Formula  Symmetry  Case  Functional  Remark  Result  measured
Ru-Co-Ni compound RuCo2Ni  Cm, #8  at 4 GPa  optPBE-vdW  -  near-Fermi-level density of states (DOS, window half-width ≈ 0.2 eV) 1.480 states/eV per atom; average Fermi velocity 2.428 10⁵ m/s; spin polarization P close to the Fermi level -7.50 %; largest local spin magnetic moment μ_spin 1.117 μB  -
K4Na2PBi  P-6m2  -  PET-MAD-S 1.6 (machine-learned potential)  -  lowest ω_opt(Γ) (< 0 if imaginary) 49.93 1/cm  -
PdPt2Si4 (palladium platinum silicide)  R-3m, #166  -  MACE-MPA-0 (machine-learned potential)  -  C44 48.39 GPa; Poisson's ratio from the Hill-averaged bulk and shear moduli 0.387; isotropic aggregate VP 4.727 km s⁻¹; aggregate shear-wave velocity VS 2.030 km s⁻¹; ΘD (elastic) 270.8 K  -
Mn-Al compound Mn5Al6  Immm, #71  -  rev-vdW-DF2  -  near-Fermi-level density of states (DOS, window half-width ≈ 0.4 eV) 0.756 states/eV per atom; spin polarization P close to the Fermi level -41.93 %; largest local spin magnetic moment μ_spin 2.448 μB  -
CuScSeTe  R3m, #160  -  HSE06  -  E_f -0.98 eV per atom  -
cubic AgTaO3  -  -  LDA  -  harmonic average of the effective mass of holes over crystal directions 1.581 m₀; G_VRH 92.94 GPa; Young's modulus (Voigt–Reuss–Hill average) 246.7 GPa; C11 491.8 GPa; C12 111.1 GPa  -
Ba2SnPbO6 (barium tin lead oxide)  P4/mmm, #123  -  r²SCAN+rVV10  -  near-Fermi-level density of states (DOS, window half-width ≈ 0.2 eV) 0.049 states/eV per atom  -
La-Rh-Zn compound La4RhZn3  Pmm2, #25  -  GGA-PBEsol  -  crystal density 7.087 g/cm³; mean NN distance 2.862 angstrom; unit cell dimension a 3.926 angstrom; lattice constant b 4.565 angstrom; c-axis length 11.17 angstrom; Zn-site bond distance averaged over the first neighbor shell 2.912 angstrom  -
K5AgO2Se  P4/mmm, #123  uniaxially strained by +2% along [001]  r²SCAN+rVV10  doubtful  CBM effective mass 1.14 m₀  -
Pd3TaTeSe7  Pm, #6  uniaxially strained by -1.2% along [001]  r²SCAN+D3(BJ)  doubtful  longest Pd–neighbour distance in the first coordination sphere 3.190 angstrom  -
ZrTe  Fm-3m  -  HSE06  -  E_f -0.59 eV per atom  -
Ba4SiGe3  Cm, #8  uniaxially strained by +0.8% along [010]  HSE06  -  computed energy gap 0.00 eV  -
Li2HgSiSe4  I-42m  -  WC  -  C13 29.58 GPa; C33 41.33 GPa; C44 10.72 GPa; Poisson's ratio from the Hill-averaged bulk and shear moduli 0.359; isotropic aggregate VP 3.314 km s⁻¹; aggregate shear-wave velocity VS 1.553 km s⁻¹  -
HfSnSe2Te2  P3m1, #156  at 1.5 GPa  rev-vdW-DF2  -  volume 27.0 A^3/atom  -
Cu-Al compound Cu3Al  P63/mmc, #194  -0.75% isotropic strain within the (10-10) plane  GGA-PBEsol  -  volume 11.9 A^3/atom  -
Ag2O3 (silver oxide)  Fdd2, #43  +2% biaxial strain parallel to (100), zero out-of-plane strain  HSE06  -  computed energy gap 1.69 eV  -
CdTiN2 (cadmium titanium nitride)  I41/amd, #141  -  r²SCAN+rVV10  doubtful: the gap is so narrow that the bands may be crossed or inverted  computed minimum direct energy gap 1.020 eV  -
Zr-Ru-Co-In compound ZrRuCoIn  F-43m, #216  -  HSE06  -  volume 15.8 A^3/atom  -
MgCuAgI4 (magnesium copper silver iodide)  Ama2, #40  -  GFN1-xTB (tight binding)  -  isotropic aggregate VP 2.365 km s⁻¹; aggregate shear-wave velocity VS 1.286 km s⁻¹; ΘD (elastic) 130.8 K  -
MgCrO3  Cmcm  -  GGA-PBEsol  -  computed energy gap 0.00 eV  -
Ru-Rh-Pt compound Ru5RhPt2  P3m1, #156  uniaxially strained by +2.25% along [11-20]  GGA-PBEsol  -  near-Fermi-level density of states (DOS, window half-width ≈ 0.2 eV) 1.024 states/eV per atom; energy relative to the unstrained structure 8.382 meV/atom; uniaxial tensile stress (negative in compression) 8.564 GPa  -
Ag3SF2  Immm  -  r²SCAN  -  near-Fermi-level density of states (DOS, window half-width ≈ 0.2 eV) 0.296 states/eV per atom  -
PtCu3Al3  R3m  -  PET-MAD-S 1.6 (machine-learned potential)  -  E_f -0.17 eV per atom  -
CoRhAs2 (cobalt rhodium arsenide)  P-3m1, #164  -  GGA-PBEsol  -  bulk modulus K 184 GPa  -
HgZn6S7  R3m  -  HSE06  -  volume 20.7 A^3/atom  -
P  R-3m, #166  uniaxially strained by +2.4% along [0001]  vdW-DF2  -  volume 30.1 A^3/atom  unstrained P (Cmce): volume = 19.03 Å³/atom (293 K, diffraction)
V2C (vanadium carbide)  P-3m1, #164  -  r²SCAN  -  volume 10.8 A^3/atom  V2C (Pbcn): volume = 10.99 Å³/atom (diffraction)
NaLiCoS2 (sodium lithium cobalt sulfide)  Cm, #8  -  GW (G0W0 from HSE06)  -  computed energy gap 3.97 eV  -
Ta-Fe-Ni compound Ta2Fe3Ni  R-3m, #166  120° magnetic order  GGA-PBEsol  -  largest local spin magnetic moment μ_spin 0.663 μB; energy relative to the FM-initialized state 94.24 meV per Fe atom  -
Mn2B (manganese boride)  I4/mcm, #140  at 4 GPa  SCAN  -  computed energy gap 0.00 eV  Mn2B (phase not stated) at ambient pressure: band gap = 0 eV (a metal, no gap)
PbFe2ZrO6 (lead iron zirconium oxide)  R32, #155  -  r²SCAN  -  crystal density 7.159 g/cm³; mean NN distance 2.025 angstrom; unit cell dimension a 5.520 angstrom; c-axis length 13.35 angstrom; average distance from the Fe site to its 6 nearest neighbors 2.030 angstrom  -
CdBeTiSe4 (cadmium beryllium titanium selenide)  I-4, #82  -  r²SCAN  -  50th-percentile optical transition energy 4.018 eV  -